| formula | symmetry | system | experimental value | functional | atomic volume [Å^3/atom] |
|---|---|---|---|---|---|
| Sr2RuO3Br | Pmc2_1 | - | - | r2SCAN+rVV10 | 17 |
| V4Sb2H | I4/mmm | - | - | DFT (r2SCAN) | 16 |
| La2Co17 | R-3m | - | - | DFT (PBE) | 13 |
| LaSI | Pbca | - | - | DFT (r2SCAN) | 32 |
| TlBiSn2S6 | Pmn2_1 | - | - | r2SCAN+rVV10 | 23 |
| CuV2Se4 | Fd-3m | - | - | DFT (PBE) | 20 |
| LiAsO3 | R3c | non-spin-polarized | LiAsO3 (R-3): volume = 9.48 Å³/atom (diffraction) | DFT (PBE) | 9 |
| KNO | P2_1/c | - | - | r2SCANh | 16 |
| RbNaTa2O6 | Fm-3m | - | - | DFT (r2SCAN) | 13 |
| SrCO3 | P2_13 | - | SrCO3 (Pnma): volume = 12.95 Å³/atom (diffraction) | DFT (r2SCAN) | 14 |
| TaBN | Cmcm | - | - | DFT (r2SCAN) | 9 |
| Li3Ni2Mn3O8 | R-3 | - | - | r2SCAN+rVV10 | 9 |
| monazite-type LaCrO4 | - | - | - | r2SCAN+U | 14 |
| YCo2B2 | Fddd | - | YCo2B2 (I4/mmm): volume = 11.84 Å³/atom (diffraction) | DFT (PBE) | 12 |
| LiGeI3 | Cm | - | - | r2SCAN+D4 | 38 |
| Tl2ZnFe(CN)6 | Fm-3m | - | - | r2SCAN+rVV10 | 17 |